{"formula": "Pt8Hf", "sg": "I4/mmm", "xc": "r²SCAN+rVV10", "volume [Å³ per atom]": 15.5}
{"formula": "NbTi3C4", "sg": "R-3m", "xc": "r²SCAN+rVV10", "volume [Å³ per atom]": 10.4}
{"formula": "BeAg2SiTe4", "sg": "I-4", "xc": "DFT-HSE06", "volume [Å³ per atom]": 28.1}
{"formula": "kravtsovite (Ag2PdS)", "xc": "r²SCAN+rVV10", "volume [Å³ per atom]": 17.0}
{"formula": "Ca3HgO4", "sg": "Pmmn", "xc": "DFT-HSE06", "volume [Å³ per atom]": 16.4}
{"formula": "Cu3AsSe4", "sg": "I-42m", "xc": "DFT-r2SCAN", "volume [Å³ per atom]": 21.4}
{"formula": "tetradymite-type Sb2Te2Se", "xc": "rev-vdW-DF2", "volume [Å³ per atom]": 31.0, "measured": "volume 30.32 Å³/atom (302 K, diffraction)"}
{"formula": "CdCu2Cl4", "sg": "P-42m", "xc": "DFT-HSE06", "volume [Å³ per atom]": 24.6}
{"formula": "ZrHfN2", "sg": "R-3m", "xc": "DFT-r2SCAN", "volume [Å³ per atom]": 11.8}
{"formula": "Hf2GeN", "sg": "P63/mmc", "xc": "DFT-r2SCAN", "volume [Å³ per atom]": 15.2}
{"formula": "PbCu2Er2", "sg": "Cmmm", "xc": "DFT-r2SCAN", "volume [Å³ per atom]": 21.1}
{"formula": "Ti4LaSr2NaO12", "sg": "P-42m", "xc": "DFT-HSE06", "volume [Å³ per atom]": 11.6}
{"formula": "Rh2As", "sg": "Fm-3m", "xc": "DFT-PBEsol", "volume [Å³ per atom]": 15.1}
{"formula": "Ga2Al2SnSb2Se", "sg": "Fmm2", "xc": "r²SCAN+rVV10", "volume [Å³ per atom]": 27.8}
{"formula": "MnCu2Te3", "sg": "P2_1/m", "xc": "DFT-r2SCAN", "volume [Å³ per atom]": 24.6}
{"formula": "Sc5O6", "sg": "C2/m", "xc": "DFT-r2SCAN", "volume [Å³ per atom]": 11.6}